Computed values

Compound; Symmetry; System; Method; Remark; Result; measured
tetragonal Co2HfRu2Sc2Ti; P4mm; +3.38% [001]/[110] shear strain; CHGNet 0.3.0 (machine-learned potential); -; "strain energy Es 0.866 meV per atom; τ_shear 0.557 GPa"; -
tetragonal NiRu3Si5W; P4mm; -; r²SCAN; -; "theoretical density 9.179 g/cc; ⟨dNN⟩ 2.507 angstrom; unit-cell parameter a 2.936 angstrom; lattice constant c 14.40 angstrom; average distance from the Ni site to its 14 nearest neighbors 2.620 angstrom"; -
trigonal barium titanium sulfide (BaTiS3); P3m1; -; SevenNet-l3i5 (machine-learned potential); -; "second-order elastic constant C11 41.61 GPa; second-order elastic constant C12 66.08 GPa; second-order elastic constant C13 33.33 GPa; second-order elastic constant C33 41.34 GPa; second-order elastic constant C44 27.50 GPa"; -
CaWO4; I41/a; -; GGA-PBEsol; -; V/N 12.8 Å3/atom; volume = 13.03 Å³/atom (diffraction)
triclinic C4H8N2O2Se; P-1; at 4.5 gigapascals; LDA; -; calculated lowest direct bandgap 2.121 eV; -
monoclinic Ga4PS4Sb3; Cm; -; PET-OMat-S (machine-learned potential); doubtful: it relaxed to a cell whose proportions differ from the given one's by over 8%; bulk elastic modulus 16 GPa; -
monoclinic O6PbSr2Zr; C2/m; -; r²SCAN; -; V/N 14.3 Å3/atom; -
tetragonal copper(II) fluoride (CuF2); I4/mmm; -; TM; not the ground state; calculated Eg 0.00 eV; -
cubic Nb3Pt; Pm-3n; in the Hf3Pt lattice; LDA; -; density of states N(E) averaged over approximately EF ± 0.2 eV 1.419 states/eV per atom; -
Al2O; I41/amd; -; LDA; doubtful: it includes the strain energy of another functional's geometry; formation enthalpy -1.36 eV atom⁻¹; -
Ru3Ir2Co2; R-3m; -; r²SCAN; -; magnetic moment per atom 0.57 Bohr magnetons per atom; -
monoclinic C2N2NiSSe; Cm; spiral magnetic structure, 120° turn angle; rev-vdW-DF2; doubtful; energy relative to the FM-initialized state 8.294 meV per Ni atom; -